Calculated properties

SevenNet-l3i5 (machine-learned potential) predicts that Ga3In2AlAs2Sb4 (C222) has a volume of 24.2 Å³/atom. PET-OMat-S (machine-learned potential) predicts that AlPtNi (Pnma) has a volume of 13.3 Å³/atom. MACE-MPA-0 (machine-learned potential) predicts that NaSi5Ge (Cmc2_1) (remark: doubtful: it relaxed to a cell whose proportions differ from the given one's by over 8%) has a volume of 19.8 Å³/atom. r²SCAN gives wulfenite (PbMoO4) (I41/a) a volume of 15.0 Å³/atom. In experiments on it, the volume is 14.90 Å³/atom (diffraction). PET-OMat-S+D3(BJ) (machine-learned potential) gives Cd3ZnMg4Te8 (C2) a volume of 33.0 Å³/atom. MACE-MPA-0+D3(BJ) (machine-learned potential) predicts that GaScO3 (R-3) has a volume of 10.8 Å³/atom. GGA-PBEsol gives K2NiF4-type Ca2GeO4 (I4/mmm) a volume of 11.7 Å³/atom. In the lab, Ca2GeO4 (Pnma) shows a volume of 14.46 Å³/atom (295 K, diffraction). r²SCAN predicts that Pt5Co2Mn (Fmm2) has a volume of 14.4 Å³/atom. Stillinger-Weber (force field) gives Hg3SSe2 (Cmc21) a volume of 27.1 Å³/atom. PET-MAD-S 1.6+D3(BJ) (machine-learned potential) gives CdAgCuGeTe4 (C2) a volume of 29.9 Å³/atom. r²SCAN gives RuMgO4 (P2/c) a volume of 10.6 Å³/atom. r²SCAN+rVV10+SOC gives LaRuZn (P-62m) a volume of 19.7 Å³/atom. GAM predicts that Li2TiN2 (P-3m1) has a volume of 9.2 Å³/atom. PET-OMAD-S (machine-learned potential) gives Sc4AsSe4 (I4/m) a volume of 21.6 Å³/atom. MACE-MPA-0 (machine-learned potential) predicts that Bi2SrBa2 (P-3m1) has a volume of 46.2 Å³/atom. r²SCAN predicts that InAl3Zr8 (Imm2) has a volume of 21.0 Å³/atom. GGA-PBEsol gives Mn2VZrHf2Si4 (Cm) a volume of 15.0 Å³/atom. rVV10 gives Bi2PoSe2 (R3m) a volume of 32.4 Å³/atom. r²SCAN gives Nb4NaK3O12 (Im-3m) a volume of 12.6 Å³/atom. PET-OMat-S+D3(BJ) (machine-learned potential) gives Cd2STe (I-42d) a volume of 29.6 Å³/atom. PET-OMAD-S (machine-learned potential) gives In2Se (C2/m) a volume of 26.1 Å³/atom. GGA-PBEsol predicts that CoPd3 (P4/mmm) has a volume of 13.7 Å³/atom. GGA-PBEsol gives CoAg2Ba2O2Se2 (I4/mmm) a volume of 19.0 Å³/atom. Experimentally, it has a volume of 19.85 Å³/atom (298 K, diffraction). r²SCAN predicts that Fe3Ir (Fm-3m) has a volume of 12.7 Å³/atom. GGA-PBEsol predicts that M-type TaLuO4 has a volume of 11.8 Å³/atom. In the lab, TaLuO4 (P2/c) shows a volume of 11.92 Å³/atom (diffraction). r²SCAN+D3(BJ) predicts that GaTeSiAs (P3m1) has a volume of 26.2 Å³/atom. HSE gives CoPSe (Pca2_1) a volume of 14.4 Å³/atom. HSE predicts that B-Ta2O5 (C2/c) has a volume of 12.0 Å³/atom. Experimentally, Ta2O5 (Pmmm) has a volume of 12.73 Å³/atom (diffraction). GGA-PBEsol gives Sn2Ag4Au3 (C2/m) a volume of 18.1 Å³/atom. r²SCAN predicts that Ga2Cu4LaCa2 (C2/m) has a volume of 20.1 Å³/atom. PET-OMat-S (machine-learned potential) predicts that InMg3Co (P4/mmm) has a volume of 22.9 Å³/atom. r²SCAN gives ZnHg4Se2Te3 (Cm) a volume of 31.5 Å³/atom.